Computed values

| formula | symmetry | theory | result | measured |
|---|---|---|---|---|
| tantalum vanadium hydride TaV3H4 | C2/m | DFT (r2SCAN) | magnetization M 0.00 μB/atom | - |
| cubic antiperovskite Rb3OBr | - | r2SCAN+rVV10 | density ρ 3.66 g cm⁻³; energy above the convex hull of competing phases 20 meV per atom; E_coh per atom 2.82 eV atom⁻¹ | - |
| Mg6GeN2Se | P4/mmm | hybrid DFT (HSE06) | atomic volume 15.1 Å3/atom | - |
| Sr-celsian (strontium aluminosilicate) | C2/c | r2SCAN+rVV10 | calculated electronic band gap 5.35 eV | - |
| NaMo2P4H | P21/m | r2SCAN+rVV10 | static dielectric constant ε0 20.3 | - |
| hexagonal Na3P | P63/mmc | DFT (r2SCAN) | m*_DOS,e 0.147 m0; smallest principal value of the conduction-band effective mass tensor 0.144 m0; heaviest principal electron mass 0.161 m0; vertical energy gap from the conduction band edge to the next band up 2.22 eV; hole DOS mass 4.547 m0; minimum eigenvalue of the hole effective-mass tensor 1.60 m0 | - |
| barium zinc nitride Ba2ZnN2 | I4/mmm | hybrid DFT (HSE06) | assured electron density-of-states effective mass (HSE06) 1.23 m0; hole Fermi surface complexity factor (HSE06) 1.2; HSE06 density-of-states hole mass mdh 0.94 m0; mh* in the lightest direction (HSE06) 0.62 m0; HSE06 hole effective mass along the heaviest direction 2.36 m0; min[E_VB1(k) − E_VB2(k)] for the top two valence bands near the VBM (HSE06) 0.13 eV | - |
| Sr2Cu2Se | R-3m | DFT (r2SCAN) | E_f -0.90 eV atom⁻¹ | - |
| PdCu2H2 | I4/mmm | DFT (r2SCAN) | atomic volume 8.8 Å3/atom | - |
| BaH(BH4) | R3m | r2SCAN, for one domain at 0 K | abs(d33) 78.7 pC/N | - |
| sulfurous anhydride | P41212 | r2SCAN+rVV10 | density ρ 2.07 g cm⁻³; E_coh per atom 3.99 eV atom⁻¹ | SO2 (phase not stated): density = 1.9 g/cm³ |
| cerium zirconium oxide CeZr2O6 | Pca21 | r2SCAN, of the electrons alone, at long wavelengths | refractive index (RI) 2.379; birefringence Δn 0.057 | - |
| intermetallic PdIn2 | Fm-3m | DFT (r2SCAN) | magnetization M 0.00 μB/atom | - |
| strontium gallium silicide SrGa3Si | I4mm | DFT-PBE | density ρ 5.05 g cm⁻³; energy above the convex hull of competing phases 37 meV per atom; E_coh per atom 3.14 eV atom⁻¹; electronic density of states at the Fermi level N(EF) 0.24 per eV per atom | - |
| KMg2Zn2As3 | R-3m | DFT (r2SCAN) | magnetization M 0.00 μB/atom | - |
| GaSeBr | P63mc | a calculation of effective masses (r2SCAN on HSE06+D3's structure, without spin-orbit coupling) | minimum eigenvalue of the hole effective-mass tensor 1.64 m0; mh* along the heaviest direction 3.74 m0; vertical energy spacing from the valence band edge to the next band below 0.00 eV; smallest splitting between the lowest and next conduction bands near the conduction band minimum 0.53 eV; minimum VB1–VB2 splitting over states near the VBM 0.00 eV | - |
| intermetallic CaLaPb | I4/mmm | DFT-PBEsol | magnetization M 0.00 μB/atom | - |
| strontium aluminum oxide Sr4Al6O13 | I-43m | hybrid DFT (HSE06) | calculated smallest direct gap 4.97 eV | - |
| La3Pd3Sb4 | I-43d | a learned potential, quasi-harmonic to first order, on a structure that the potential relaxed and DFT didn't | direction-averaged linear CTE at 300 K (MLIP) 12.7 ppm/°C; average linear CTE (300–1000 K, MLIP) 13.0 ppm/°C; average Grüneisen parameter at 300 K from a machine-learning potential 1.99; αV KT (300 K, ML potential) 3.28 MPa/K; linear thermal expansion coefficient along the a axis at 300 K from a machine-learning potential 12.7 ppm/°C; b-axis CTE at 300 K (ML potential) 12.7 ppm/°C | - |
| rhodium telluride Rh2Te | Fm-3m | DFT (r2SCAN) | E_f -0.22 eV atom⁻¹ | - |
| phosphoryl nitride | Ima2 | hybrid DFT (HSE06) | E_f -1.20 eV atom⁻¹ | PON (alloy, I-42d): formation enthalpy = -371.7 kJ/mol (298 K, high-temperature solution calorimetry in sodium molybdate melt) |
| LiPtSb | P42/mmc | DFT (r2SCAN) | magnetization M 0.00 μB/atom | - |
| yttrium trichloride | P63/m | DD-r2SCANH with spin-orbit coupling | minimum direct energy gap less the fundamental gap with the dielectric-dependent hybrid DD-r²SCANH 0.00 eV | - |
| cubic perovskite MgCoH3 | - | DFT (r2SCAN) | magnetization M 0.00 μB/atom | - |
| ThS | P63/mmc | DFT-PBEsol | density ρ 9.60 g cm⁻³; electronic density of states at the Fermi level N(EF) 0.76 per eV per atom | ThS (NaCl type, Fm-3m): density = 9.54 g/cm³ (X-ray density, X-ray diffraction) |
| beta-divanadium pentoxide | - | hybrid DFT (HSE06) | calculated smallest direct gap 3.21 eV | V2O5 (Pmmn): smallest direct gap = 2.3 eV (powder, diffuse reflectance) |
| intermetallic MgHf2Mo | Fm-3m | DFT-PBEsol | magnetization M 0.00 μB/atom | - |
| radium zirconium oxide RaZrO3 | Pm-3m | DFT (r2SCAN) | atomic volume 15.3 Å3/atom | - |
| nitrosyl fluoride | Pnma | hybrid DFT (HSE06) | calculated smallest direct gap 5.00 eV | - |
| KPb2SbTe4 | P63/mmc | r2SCAN+rVV10 | static dielectric constant ε0 73.4 | - |
| CaNb2As2P | P-3m1 | DFT-PBE | charge-current spin polarization Pj (majority spin positive) 0.0 % | - |
| LiBi2InTe4 | R-3m | r2SCAN+rVV10 | atomic volume 31.2 Å3/atom | - |